DFT results

ScZnRhO4 (Imma) by DFT (r2SCAN) → average volume per atom 11.3 Å³/atom
ordered Cs$_{0.5}$Rb$_{0.5}$H$_{2}$N (Pm, No. 6) by DFT-PBEsol (remark: without LO-TO splitting) → top zone-centre optical mode 3347 cm^-1
In1 La2 Sb1 Te6 (Cm, No. 8) by optB86b-vdW (remark: doubtful: it includes the strain energy of another functional's geometry) → formation energy -0.79 eV per atom
Pd2 V1 Zn1 (Fmmm, No. 69) by DFT (r2SCAN) → average volume per atom 14.3 Å³/atom
Cd4 S3 Se1 Te2 Zn2 (C2, No. 5) by revPBE0 → average volume per atom 27.5 Å³/atom
Ag1 Cs2 Sb1 (Cmcm, No. 63) by DFT (LDA) → CBM effective mass 0.41 m₀
In2 O5 Zn2 (R3m, No. 160) by rev-vdW-DF2 (remark: doubtful: it includes the strain energy of another functional's geometry) → formation energy -1.59 eV per atom
A-type yttrium(III) oxide (P$\bar{3}$m1, No. 164), +3.6% shear deformation between [0001] and [11$\bar{2}$0] by hybrid DFT (HSE06) → computed E$_{gap}$ 5.73 eV; vs expt.: unstrained Y2O3 (bixbyite, Ia-3): band gap = 5.5 eV
Zr4PdAg (Cmmm) by SevenNet-l3i5 (machine-learned potential) → average volume per atom 21.1 Å³/atom
Ta2 W7 (P$\bar{3}$m1, No. 164) by LAK (remark: doubtful: it includes the strain energy of another functional's geometry) → formation energy -0.05 eV per atom
Au1 Cu3 Ni2 (P4/mmm, No. 123) by SCAN (remark: doubtful: the average over energy may be far from the value at the Fermi level itself, and can even change the other way) → density of electronic states g(E) within roughly 0.2 eV on either side of the Fermi level 0.696 states/eV per atom
Cu1 Tl5 Y1 (P4/mmm, No. 123) by LAK → density of electronic states g(E) within roughly 0.2 eV on either side of the Fermi level 0.501 states/eV per atom
Y3Co2Ga (P4/mmm), -0.75% biaxial strain in the (001) plane by SevenNet-l3i5 (machine-learned potential) (remark: without LO-TO splitting) → top zone-centre optical mode 190 cm^-1
Co2 Nb1 Si2 (I4/mmm, No. 139), (100) plane strained biaxially by +0.8% by SevenNet-l3i5 (machine-learned potential) → lowest zone-centre optic mode frequency (negative when imaginary) 156.0 cm^-1
Gd1 Pb3 (R$\bar{3}$m, No. 166) by PBEsol+U → net magnetization 1.82 Bohr magnetons per atom
cubic manganese hexafluorozirconate (Fm$\bar{3}$m, No. 225), (001) plane strained biaxially by -0.5% by hybrid DFT (HSE06) → largest local magnetic moment (spin contribution) 4.474 Bohr magnetons, strain energy 0.515 meV atom⁻¹, average in-plane stress (tensile positive) -0.952 GPa
Mn1 Rh2 Ta1 (P4/mmm, No. 123) by BEEF-vdW (remark: doubtful) → average volume per atom 15.0 Å³/atom
L12 Pt3Cu (Pm-3m) by DFT (r2SCAN) → unit-cell parameter a 3.863 Å, D$_{calc}$ 18.68 g/cm³, average nearest-neighbor distance 2.732 Å, Pt–neighbour distance averaged over the 12 closest atoms 2.732 Å
Mn1 Nb1 Ta1 W1 (Imm2, No. 44) by hybrid DFT (HSE06) → density of electronic states g(E) within roughly 0.4 eV on either side of the Fermi level 0.605 states/eV per atom
Ta$_{2}$GaC MAX phase by DFT (LDA) → density of electronic states g(E) within roughly 0.2 eV on either side of the Fermi level 0.372 states/eV per atom
Co1 Ni1 Si2 Zr1 (I$\bar{4}$m2, No. 119) by HISS → density of electronic states g(E) within roughly 0.2 eV on either side of the Fermi level 0.225 states/eV per atom, spin polarisation in the vicinity of the Fermi level 15.95 %, largest local magnetic moment (spin contribution) 1.612 Bohr magnetons
Cu (Fm-3m), +1% biaxial strain in the (110) plane by HSE12 → density of electronic states g(E) within roughly 0.2 eV on either side of the Fermi level 0.209 states/eV per atom, Fermi-surface average of v$_{F}$ 15.55 10⁵ m/s
ordered AlP$_{0.25}$As$_{0.5}$Sb$_{0.25}$ (P$\bar{4}$2m, No. 111) by GAM → lowest zone-centre optic mode frequency (negative when imaginary) 97.28 cm^-1
Cd3 Se1 Te5 Zn3 (P3m1, No. 156), uniaxial strain ε = +1% along [0001] by hybrid DFT (HSE06) → average strain perpendicular to the loading direction -0.277 %
SnSi5 (I-4m2) by DFT (r2SCAN) → hole effective mass (harmonic mean over directions) 0.191 m₀
K2CaTa2O7 (I4/mmm) by HSE03 → computed E$_{gap}$ 3.24 eV
MnHgSe2 (R-3m) by DFT (r2SCAN) → net magnetization 0.75 Bohr magnetons per atom
β-molybdenum monoboride (Cmcm, No. 63), (001) plane strained biaxially by +1.6% by DFT-PBEsol → density of electronic states g(E) within roughly 0.2 eV on either side of the Fermi level 0.486 states/eV per atom, Fermi-surface average of v$_{F}$ 5.655 10⁵ m/s, strain energy 9.767 meV atom⁻¹, average in-plane stress (tensile positive) 9.334 GPa
As1 Cs1 Sr1 (P4/nmm, No. 129) by BEEF-vdW → CBM effective mass 0.22 m₀
ordered Ge$_{0.25}$Si$_{0.75}$ (P$\bar{4}$m2, No. 115), external pressure of 1 GPa by revPBE0 → computed minimum direct band gap 1.914 eV
As1 Bi1 Se1 Zn1 (R3m, No. 160), cell parameters taken from ZnInAsSe by DFT (r2SCAN) → computed minimum direct band gap 0.864 eV
Mg1 Rh2 Si1 (Fm$\bar{3}$m, No. 225) by DFT (LDA) → computed E$_{gap}$ 0.00 eV